Computed values

Task: estimate the PET-OMat-S (machine-learned potential) result for VBiPb2O6 in P4/mmm (under 4 GPa pressure) (remark: not the ground state).
Answer: mean atomic volume 14.3 Å^3/atom
When VBiPb2O6 (Pc) at ambient pressure is measured, the volume is 16.36 Å³/atom (diffraction).

Task: estimate the DFT (r2SCAN) result for MoW2S9 in Cmmm.
Answer: mean atomic volume 27.6 Å^3/atom